Simulation summary

* Sn4SSe3 (Pmmm): SevenNet-0 (machine-learned potential) (remark: without LO-TO splitting) ω_max(Γ) 177 cm^-1
* Nb5Ru (P4/mmm), +0.8% uniaxial strain along [100]: DFT (LDA) mean density of states in a window of roughly ±0.2 eV centred on E_F 0.799 states/eV per atom
* Ge₂PtSe₂S₄ (Cm): DFT (LDA) (remark: doubtful: it includes the strain energy of another functional's geometry) mixing energy relative to Ge₂PtS₆ and Ge₂PtSe₆ in the C2/m structure 10.62 meV atom⁻¹
* aluminium nitride (Fm3̄m), uniaxial [111] strain of +1.6%: DFT (r2SCAN) E_strain 4.556 meV atom⁻¹, uniaxial tensile stress (negative in compression) 11.35 GPa
* PbSbO2I (I4mm): hybrid DFT (HSE06) theoretical energy gap 2.12 eV [experiment: PbSbO2I (alloy, I4/mmm): band gap 2.48 eV (UV/Vis diffuse reflectance)]
* TiWPtAl₃ (Amm2): PBEsol+DMFT highest long-lived on-site d-electron moment in the paramagnetic (PM) phase 0.109 μB, max. instantaneous d moment 1.603 μB, quasiparticle mass enhancement 1/Z 1.079
* Ca₂AsF (Pmmn): DFT-PBEsol electron band mass 0.27 m_e
* ordered Mg₀.₇₅Hg₀.₂₅Se (Pm3̄m): DFT-PBEsol bulk elastic modulus 68 GPa